trigonal Ge2S2SeTe [P3m1] by optB88-vdW => theoretical E_gap 0.0 eV
HgNi [Pm-3m], on the lattice of AuNi by DFT-PBEsol => theoretical E_gap 0.0 eV
CsLi2Sb [Pmmn] by DD-r2SCANH+SOC => theoretical E_gap 1.9 eV
hexagonal NbCu3 [P63/mmc] by hybrid DFT (HSE06) => theoretical E_gap 0.0 eV
Ge5S2Se3 [I4/mmm] by hybrid DFT (HSE06) => theoretical E_gap 0.3 eV
hexagonal AuCuIn2O4 [P-6m2], at 4 GPa by DFT (r2SCAN) => theoretical E_gap 0.5 eV
tetragonal BeZn4S5 [I-4m2], -1.2% biaxial strain in the (001) plane by r2SCAN+D3(BJ) => theoretical E_gap 3.1 eV
tetragonal CuPtB2 [I-4m2], at 4.5 GPa by r2SCAN-L => theoretical E_gap 0.0 eV
rhombohedral CdY2SiO6 [R-3] by GW (G0W0@PBEsol) => theoretical E_gap 5.1 eV
Ni2TaAl3 [Cmmm] by HISS => theoretical E_gap 0.0 eV
trigonal Ga7AlS8 [P3m1], -0.5% uniaxial strain along [11-20] by HSE06+D3(BJ) => theoretical E_gap 2.0 eV
orthorhombic SnTe [Pnma], -3% biaxial strain in the (100) plane, other dimensions held by r2SCAN+rVV10 => theoretical E_gap 0.0 eV [observed: unstrained SnTe (rock salt, Fm-3m): band gap 0.18 eV]
TiRh [Cmmm] by hybrid DFT (HSE06) => theoretical E_gap 0.0 eV [observed: TiRh (phase not stated): band gap 0 eV (a metal, no gap)]
ScLiSSe [R3m] by r2SCANh => theoretical E_gap 2.5 eV
cubic WIr3 [Pm-3m] by HSE12 => theoretical E_gap 0.0 eV
hexagonal FrInTe2 [P63/mmc], on the lattice of FrLuTe2 by hybrid DFT (HSE06) => theoretical E_gap 1.0 eV
orthorhombic MnGa [Cmcm] by TM => theoretical E_gap 0.0 eV
rhombohedral Bi3AlTe6 [R3m] by DFT (LDA) => theoretical E_gap 0.0 eV
CoSnCl4F2 [P-1] by PBEsol+DMFT => theoretical E_gap 2.2 eV
monoclinic Sr2Au4ZnAgAl4 [C2/m], at 1 GPa by DFT-PBEsol => theoretical E_gap 0.0 eV
rhombohedral Ca2P [R-3m] by r2SCAN+rVV10 => theoretical E_gap 0.0 eV
monoclinic SiBr2Cl [C2/m], at 0.5 GPa by GW (G0W0@HSE06) => theoretical E_gap 7.2 eV
tetragonal MgZnCuInS4 [I-4] by r2SCAN-L => theoretical E_gap 1.2 eV
orthorhombic YAgTe2 [P212121] by HISS => theoretical E_gap 1.6 eV
tetragonal Cd2SnGeN4 [I-4], on the lattice of Zn2SnGeN4 by B3LYP => theoretical E_gap 2.2 eV
GaAlIn2NAs3 [Pmm2] by hybrid DFT (HSE06) => theoretical E_gap 0.0 eV
orthorhombic MoCuAl [Fmmm] by HSEsol => theoretical E_gap 0.0 eV
orthorhombic Cs4Zn2SnSi [Amm2] by LC-ωPBE+SOC => theoretical E_gap 4.6 eV
trigonal CsRbPtC2 [P3m1] by LAK => theoretical E_gap 1.4 eV
tetragonal V3NbN4 [I4/mmm] by DFT (r2SCAN) => theoretical E_gap 0.0 eV
cubic Ba4TeO3 [Pm-3m] by DFT (r2SCAN) (remark: doubtful: two programs disagree under PBEsol) => theoretical E_gap 2.0 eV
cubic MgTiCuZn [F-43m], +2% biaxial strain in the (110) plane by DFT-PBEsol => theoretical E_gap 0.0 eV